DFT results

| Crystal | Symmetry | System | Functional | Mean atomic volume [A^3/atom] | experiment |
|---|---|---|---|---|---|
| MoP2Zr | Imm2, #44 | +1.5% uniaxial strain along [001] | PET-OMAD-S (machine-learned potential) | 16.1 | - |
| rutile (O2Ti) | - | - | rigid-ion Morse (force field) | 10.5 | volume = 10.41 Å³/atom (diffraction) |
| cubic HfO2 | Fm-3m, #225 | - | PBE | 10.9 | volume = 11.15 Å³/atom (diffraction) |
| beta-quartz GeO2 | P6222, #180 | - | PET-OMat-S (machine-learned potential) | 16.8 | GeO2 (P42/mnm): volume = 9.21 Å³/atom (diffraction) |
| orthorhombic GeN2Zn | - | +3% biaxial strain in the (001) plane | PET-OMat-S (machine-learned potential) | 12.3 | unstrained GeN2Zn (Pna21): volume = 11.40 Å³/atom (diffraction) |
| wurtzite CdSe | P63mc, #186 | - | PET-OMAD-S (machine-learned potential) | 28.2 | volume = 28.05 Å³/atom (diffraction) |
| CdMnTe2 | Cm | -1.5% biaxial strain in the (001) plane | PBE | 33.3 | - |
| wurtzite AsIn | - | - | PBE+D3 | 28.8 | AsIn (F-43m): volume = 27.79 Å³/atom (diffraction) |
| Ag5AsInO6 | P312, #149 | +1.5% biaxial strain in the (0001) plane | SevenNet-0 (machine-learned potential) | 14.2 | - |
| AlBi2O6Sc | P4/mmm, #123 | - | PBE | 12.2 | - |
| CrN | I4/mmm, #139 | - | r²SCAN+rVV10 | 8.9 | CrN (Fm-3m): volume = 8.92 Å³/atom (diffraction) |
| In2AlAs3 | Pm | +1.2% uniaxial strain along [100] | MACE-MPA-0 (machine-learned potential) | 27.5 | - |